First-principles data

compound; symmetry; system; functional; remark; result; expt.
NbCrO₄; Cmcm; with the lattice vectors of CrVO₄; SCAN; -; net moment 0.5 μB per atom; -
In₅Sb₂As₃; C2; -; DFT (LDA); -; energy of formation -0.2 eV per atom; -
Ir₄TiHf; F4̄3m; -; DFT-PBEsol; -; "density 17.26 g/cm³; mean distance to the nearest neighbour 2.714 Å; lattice constant a 7.263 Å; mean distance from the Hf site to its 16 nearest neighbours 3.045 Å"; -
InKS₂; R3̄m; -; PBE0@PBE; -; calculated band gap 3.4 eV; -
Ti₂Hf₄C₃N₃; Pm; -; DFT-PBE; -; "shortest distance from C to its first shell of neighbours 2.148 Å; longest distance from C to its first shell of neighbours 2.297 Å"; -
CuAl; P-6m2; -; DFT-PBE; -; "resistivity times mean free path, ρλ (in the basal plane) 12.45 10⁻¹⁶ Ω m²; resistivity times mean free path, ρλ (along c) 12.19 10⁻¹⁶ Ω m²"; -
Mn₄CuZnO₈; F4̄3m; -; DFT-PBEsol; -; "density of states within about 0.4 eV of the Fermi level 0.468 states/eV per atom; spin polarisation near the Fermi level -86.50 %; largest spin moment on one atom 2.154 μB"; -
Li2Co3NbO8; R-3m; -1% uniaxial strain along [1-100]; DFT-PBE; -; mean transverse strain 0.296 %; -
TiNiLa₂O₆; P4/mmm; -; DFT-PBEsol; -; volume 12 Å³ per atom; -
Al₂Co₃Ni₃; P6̄m2; -; DFT-PBEsol; -; "density of states within about 0.2 eV of the Fermi level 1.217 states/eV per atom; spin polarisation near the Fermi level -75.33 %; largest spin moment on one atom 1.247 μB"; -
BiTlSeTe; R3m; biaxial ε_∥ = -2%, (0001) plane; PET-MAD-S 1.6 (machine-learned potential); -; volume 33 Å³ per atom; -
WAs₂; C2/m; with the lattice vectors of NbAs₂; DFT-PBEsol; -; density of states within about 0.2 eV of the Fermi level 0.447 states/eV per atom; -
Nb₂TaZrN₄; P3m1; -; DFT (LDA); -; energy of formation -1.7 eV per atom; -
ZrTi3N4; Cmmm; -; DFT-PBEsol; -; calculated band gap 0.0 eV; -
fcc Fe; Fm-3m; -; DFT-PBEsol; not the ground state; bulk modulus 256 GPa; bulk modulus 127 GPa (fcc, zero-pressure term of linear pressure fit, synchrotron X-ray diffraction)
GeSi₅N₈; Pm; biaxial ε_∥ = +0.8%, (010) plane; DFT (LDA); -; mean electron mass 0.79 electron masses; -
V₂PBr; Amm2; at 5 GPa; PET-OMat-S (machine-learned potential); -; volume 15 Å³ per atom; -
FeAu; R3̄m; -; DFT (LDA); -; volume 14 Å³ per atom; -
InZn; Pmma; -; vdW-DF-cx; -; "density of states within about 0.2 eV of the Fermi level 0.392 states/eV per atom; mean Fermi velocity 11.74 10⁵ m/s"; -
Ruddlesden-Popper Sr2TiO4; I4/mmm; -2% biaxial strain in the (110) plane; LAK; -; "energy relative to the unstrained cell 11.29 meV/atom; mean in-plane stress, positive in tension -6.290 GPa"; -
GaAuO₂; P6₃/mmc; with the lattice vectors of AuAlO₂; DFT-PBEsol; doubtful: the gap is so narrow that the bands may be crossed or inverted; calculated band gap 0.0 eV; -
FeNaO₂; C2/m; biaxial ε_∥ = -1%, (100) plane; DFT-PBE; -; net moment 0.0 μB per atom; unstrained FeNaO2 (R-3m): saturation moment per atom 1.25 μB (in a saturating field, pulsed-field magnetization to 25 T)
In2GaSe3; C2/m; -3% biaxial strain in the (001) plane; DFT (LDA); -; "energy relative to the unstrained cell 9.185 meV/atom; mean in-plane stress, positive in tension -1.953 GPa"; -
Ru₃NbO₈; R3̄; -; GFN1-xTB (tight binding); -; volume 10 Å³ per atom; -
Ni₃Sb; Pm3̄m; -; PET-OMat-S (machine-learned potential); -; volume 13 Å³ per atom; Ni3Sb (Pmmn): volume 13.02 Å³/atom (diffraction)
GeSSe; -; ultrathin sheet, -1.5% in-plane biaxial strain; hybrid DFT (HSE06); -; calculated smallest direct gap 1.436 eV; -
Ti₃CN₂; P3̄m1; biaxial ε_∥ = +1.6%, (0001) plane; GFN1-xTB (tight binding); -; "energy relative to the unstrained cell 7.010 meV/atom; mean in-plane stress, positive in tension 6.559 GPa"; -
AlGa₃O₆; Cm; biaxial ε_∥ = -0.5%, (100) plane; GLLB-SC; doubtful; hole mass (harmonic mean over directions) 4.012 m_e; -
Al₃GaB₂N₆; Cm; -; rev-vdW-DF2; -; mean electron mass 0.42 electron masses; -
α-MoSi₂; I4/mmm; -; DFT-PBEsol; -; "density of states within about 0.2 eV of the Fermi level 0.086 states/eV per atom; shear modulus (Hill average) 189.9 GPa; Young's modulus (Hill average) 442.4 GPa; energy relative to the P6222 structure -27.48 meV/atom; Poisson's ratio (Hill average) 0.165; longitudinal speed of sound in a polycrystal 8.640 km/s"; shear modulus 164.8 GPa (tetragonal, about 95% dense, 5.991 g/cc), Young's modulus 400 GPa (298 K), Poisson's ratio 0.17 (298 K, approximate value)
Nb₂SeTe₃; P3m1; -; rev-vdW-DF2; -; lowest optical phonon at the zone centre (negative if imaginary) 16.72 cm⁻¹; -
SnSiO4; Cmmm; -3% biaxial strain in the (001) plane, other dimensions held; DFT (r2SCAN); without LO-TO splitting; top optical phonon 947 cm⁻¹; -